DFT results

We ran GGA-PBEsol on CdZn2S3 [Cc] (at 8 GPa) (remark: without LO-TO splitting) and found that its top zone-centre optical mode is 381 1/cm. We ran DD-r2SCANH on F [C2/m] and found that its computed minimum direct band gap is 11.96 eV. We ran MACE-MPA-0 (machine-learned potential) on Y3ScO6 [R-3] (-2% uniaxial strain along [11-20]) and found that its energy relative to the unstrained structure is 3.163 meV atom⁻¹ and its uniaxial tensile stress (negative in compression) is -3.482 GPa. When ZnO [F-43m] (-1.2% uniaxial strain along [001]) is calculated with r²SCAN, the cell volume per atom is 11.8 Å3/atom. In the lab, unstrained ZnO (P63mc) shows a volume of 11.90 Å³/atom (293 K, diffraction).